Calculated properties

Task: estimate the r²SCAN result for A7 antimony (at a pressure of 1 GPa).
Answer: unscreened plasma energy averaged over polarisation directions 2.565 eV, basal-plane Drude plasma energy ħω_p 2.941 eV, unscreened plasma frequency along c 1.562 eV, orientationally averaged ρλ figure of merit 77.32 10⁻¹⁶ Ω m², resistivity–mean free path product in the basal plane 59.82 10⁻¹⁶ Ω m² and (ρλ)_c 186.5 10⁻¹⁶ Ω m²

Q: What does PET-OMAD-S (machine-learned potential) give for Nb₂SiAs [#194]?
A: The G_Hill is 72.24 GPa, the Young's modulus (Voigt–Reuss–Hill average) is 186.6 GPa, the single-crystal elastic constant C11 is 206.8 GPa, the single-crystal elastic constant C12 is 103.3 GPa, the single-crystal elastic constant C13 is 128.4 GPa and the single-crystal elastic constant C33 is 214.0 GPa.

Q: What does RPBE give for In₄Ba [#139]?
A: The formation energy is -0.35 eV/atom.

Task: estimate the PBEsol result for cuprite (dicopper oxide) ((001) plane strained biaxially by +1.5%).
Answer: E_strained − E_unstrained 0.722 meV atom⁻¹ and average in-plane stress (σxx + σyy)/2 (tensile > 0) 0.650 GPa

Experimentally, unstrained SiC (2H, P63mc) has a band gap of 3.33 eV (indirect, exciton gap).
Task: estimate the GLLB-SC result for 2H-silicon carbide ((0001) in-plane biaxial strain of +3%, no out-of-plane cell relaxation).
Answer: calculated bandgap energy 3.98 eV

In the lab, ScN (Fm-3m) at ambient pressure shows a volume of 11.46 Å³/atom (diffraction).
Task: estimate the r²SCAN result for rock-salt scandium mononitride [#225] (at a pressure of 3 GPa).
Answer: volume 11.2 A^3/atom

Q: What does PBEsol give for AlCuRh₂ [#25]?
A: The DOS near EF (about ±0.2 eV) is 0.557 states/eV per atom, the Fermi-surface average of vF is 4.487 10⁵ m/s, the G_Hill is 90.46 GPa, the Young's modulus (Voigt–Reuss–Hill average) is 237.9 GPa, the unscreened plasma energy averaged over polarisation directions is 5.439 eV and the orientationally averaged ρλ figure of merit is 9.339 10⁻¹⁶ Ω m².

Experiment gives unstrained K (cubic, Im-3m) a density of 0.86 g/cm³ (293 K).
Q: What does PBEsol give for body-centered cubic potassium metal (-2% uniaxial deformation along [110])?
A: The density is 0.910 g/cm³, the average nearest-neighbor distance ⟨dNN⟩ is 4.512 Å, the minimum first-shell distance around K is 4.512 Å, the longest center-to-vertex distance in the K coordination polyhedron is 4.557 Å and the mean transverse strain ε_trans is 1.398 %.

Q: What does PET-MAD-S 1.6 (machine-learned potential) give for NbRuPtCu [P4mm]?
A: The formation energy is -0.35 eV/atom.

Task: estimate the PBEsol result for NaCl-type indium monotelluride ((111) plane strained biaxially by -3%) (remark: doubtful).
Answer: E_strained − E_unstrained 10.95 meV atom⁻¹

As measured, OsAs2 (Pnnm) has a band gap of 0.9 eV (powder, 300 K, optical reflectance).
Q: What does PBE0@PBE give for marcasite-type OsAs₂?
A: The calculated bandgap energy is 1.78 eV.

In experiments on ZnSe (F-43m), the band gap is 2.7 eV (p-type).
Q: What does HSEsol give for zinc-blende ZnSe [F-43m] (+2% biaxial strain in the (111) plane)?
A: The calculated direct gap Eg,dir is 2.124 eV.

Q: What does PET-OMAD-S (machine-learned potential) give for In₃ScN₄ [#156]?
A: The formation energy is -0.45 eV/atom.

Measurements on unstrained GaN (P63mc) find a transverse speed of sound of 4.44 km/s (from the single-crystal elastic constants) and a Debye temperature of 600 K (298 K).
Task: estimate the PBEsol result for gallium(III) nitride ((112̄0) plane strained biaxially by -0.8%).
Answer: isotropic aggregate VS 4.161 km s⁻¹ and Debye temperature from elastic constants 615.4 K

Task: estimate the r²SCAN result for breithauptite (NiSb) [P63/mmc].
Answer: Debye temperature from elastic constants 332.8 K

In experiments on BaTe (Fm-3m), the volume is 42.62 Å³/atom (diffraction).
Task: estimate the SCAN result for NaCl-type barium telluride.
Answer: volume 43.8 A^3/atom